Simulation summary

tetragonal CaB<sub>2</sub>C<sub>2</sub>(100) [I4/mcm] (d<sub>slab</sub> = 10.7 Å) was studied in DFT (LDA), where its electron affinity equals 4.2 eV.
A (10-10) slab of BaCu<sub>2</sub>Al (thickness t ≈ 7 Å (ordered-cell indices)) was studied in HSE12s, where its density of states within about 0.2 eV of the Fermi level equals 0.495 states/eV per atom.
Within DFT-r2SCAN, rhombohedral FrCrSe<sub>2</sub>(11-20) [R-3m] (d<sub>slab</sub> = 3.9 Å) is found to have a surface energy of 0.2 J/m2.
orthorhombic Cs<sub>2</sub>Ca<sub>2</sub>H<sub>2</sub>ClF<sub>3</sub> [Fmmm] was studied in MS0, where its volume equals 22 Å³/atom.
Within MACE-MPA-0 (machine-learned potential), monoclinic Ba<sub>2</sub>SrIrO<sub>6</sub> [C2/m] is found to have a volume of 16 Å³/atom. Experiment gives Ba2SrIrO6 (R-3m) a volume of 15.63 Å³/atom (298 K, diffraction).
tetragonal CoIn<sub>2</sub>(101) [I4/mcm] (d<sub>slab</sub> = 4.2 Å) was studied in DFT-PBEsol, where its electron affinity equals 4.0 eV.
Within PET-OMat-S (machine-learned potential), orthorhombic AgHg<sub>2</sub>GaSe<sub>2</sub>S<sub>2</sub> [Fmm2] is found to have a volume of 26 Å³/atom.
Within EAM (force field), tetragonal AuCu<sub>3</sub>Al<sub>2</sub> [I4<sub>1</sub>/amd] is found to have a lowest optical phonon at the zone centre (negative if imaginary) of 54.27 cm⁻¹.
Within rev-vdW-DF2, monoclinic Ca<sub>3</sub>Pt<sub>7</sub>Zn<sub>2</sub> [C2/m] is found to have a density of states within about 0.4 eV of the Fermi level of 0.511 states/eV per atom.
Ti2Pt2Se5Te3 [P3m1] was studied in DFT (LDA), where its density of states within about 0.4 eV of the Fermi level equals 0.574 states/eV per atom and its largest spin moment on one atom equals 0.000 μB.
Within DFT-r2SCAN, a neutral Ca monovacancy in orthorhombic Sr<sub>2</sub>CaGa<sub>2</sub>Ge<sub>2</sub> [Immm] (35-atom supercell, elemental reference states) is found to have a formation energy of 2.8 eV.
Within DFT-HSE06, orthorhombic VNbO<sub>4</sub>(010) [Cmm2] (d<sub>slab</sub> = 10.0 Å) is found to have a computed band gap of 0.0 eV.
A (100) slab of Ba<sub>2</sub>TaAs<sub>3</sub> (thickness t ≈ 13 Å (ordered-cell indices)) was studied in BLYP (remark: doubtful), where its density of states within about 0.2 eV of the Fermi level equals 0.356 states/eV per atom.
Within MACE-MPA-0 (machine-learned potential), Cs3RbNa2As2 [P3m1] is found to have a shear modulus (Hill average) of 4.97 GPa, a Young's modulus (Hill average) of 12.40 GPa, a highest zone-centre vibration of the computed cell of 140.7 cm⁻¹, an energy of mixing from Rb2NaAs and Cs2NaAs in the P63/mmc structure of 4.092 meV/atom, a Poisson's ratio (Hill average) of 0.246 and a longitudinal speed of sound in a polycrystal of 2.113 km/s.
Within DFT-PBEsol, tetragonal TiCoAl(100) [I4mm] (d<sub>slab</sub> = 8.5 Å) is found to have a work function of 4.0 eV.
Neutral antisite Sn on the Pb sublattice in orthorhombic PbSnTe<sub>2</sub> [Pmma] (supercell size: 32 atoms) was studied in DFT-r2SCAN, where its density of states within about 0.4 eV of the Fermi level equals 0.161 states/eV per atom.